Calculated properties

wurtzite zinc monoxide, biaxial ε$_{∥}$ = -3%, (10$\bar{1}$0) plane | Tersoff (force field) (remark: without LO-TO splitting) | highest-frequency Γ mode without LO–TO splitting: 696 1/cm [experiment: unstrained ZnO (P63mc): highest zone-centre phonon = 551.7 cm⁻¹ (single crystal, 10 K, inelastic neutron scattering)]
rhombohedral copper aluminum dioxide in R$\bar{3}$m | HSE06+BSE | ground-state direct-exciton binding energy: 0.600 eV
rhombohedral TlCaSeCl in R3m | LDA | hole effective mass (harmonic mean over directions): 0.519 m₀ | isotropic shear modulus μ (Hill approximation): 13.78 GPa | Hill Young's modulus E$_{H}$: 35.66 GPa | elastic constant C$_{11}$: 53.59 GPa | elastic constant C$_{12}$: 20.69 GPa
orthorhombic Sn$_{3}$HfO$_{8}$ in C222 | r2SCAN | D$_{calc}$: 6.670 g cm⁻³ | avg. NN distance r$_{NN}$: 2.052 Å | lattice parameter along the a axis: 5.635 Å | unit-cell edge length b: 10.39 Å | lattice parameter c: 5.635 Å | mean bond length between the Sn site and its 6 nearest neighbours: 2.066 Å
orthorhombic Ta$_{2}$TiC$_{2}$ in Immm | PET-OMAD-S (machine-learned potential) | lowest zone-centre optic mode frequency (negative when imaginary): 158.8 1/cm
tetragonal AlPd$_{6}$Ta in P4/mmm | HSE06 | formation energy: -0.75 eV per atom
tetragonal ordered CaS$_{0.8}$Se$_{0.2}$ in I4/mmm | r2SCAN | bulk elastic modulus: 59 GPa
cubic AlCoIrSc in F$\bar{4}$3m | PET-OMat-S (machine-learned potential) | longitudinal sound velocity v$_{l}$ (polycrystalline): 5.490 km s⁻¹ | v$_{t}$ (polycrystal): 2.984 km s⁻¹ | Debye temperature from elastic constants: 407.5 K
orthorhombic PtMo in Amm2 | OFR2 | average volume per atom: 15.1 Å^3/atom
cubic ordered CsCd$_{0.5}$Zn$_{0.5}$F$_{3}$ in Fm$\bar{3}$m | r2SCAN | lowest zone-centre optic mode frequency (negative when imaginary): 84.24 1/cm
monoclinic ordered MgZnSn$_{0.5}$Ge$_{0.5}$O$_{4}$ in C2/m | rigid-ion Morse (force field) | isotropic shear modulus μ (Hill approximation): 73.02 GPa | Hill Young's modulus E$_{H}$: 190.2 GPa | largest normal-mode wavenumber at the simulation cell's Brillouin-zone center: 815.7 1/cm | E$_{mix}$ (ref. MgZnSnO$_{4}$ and MgZnGeO$_{4}$, both Imma): 10.39 meV/atom | ν (Hill average): 0.302 | longitudinal sound velocity v$_{l}$ (polycrystalline): 6.897 km s⁻¹
tetragonal CuTa$_{3}$ in P4/mmm | HSE06 (remark: without LO-TO splitting) | highest-frequency Γ mode without LO–TO splitting: 177 1/cm